## In2SbI (P6_3mc, No. 186), nanosheet, layer number N = 1
SevenNet-0 (machine-learned potential) results
remark: doubtful: it includes the strain energy of another functional's geometry
formation enthalpy: -0.20 eV atom⁻¹

## 2H-GaAs, (11-20) slab, film thickness 12.0 Å
PBE+D4 results
computed band-gap energy: 1.13 eV
measured: bulk GaAs (zincblende, F-43m): band gap 1.42 eV (300 K, spectroscopic ellipsometry)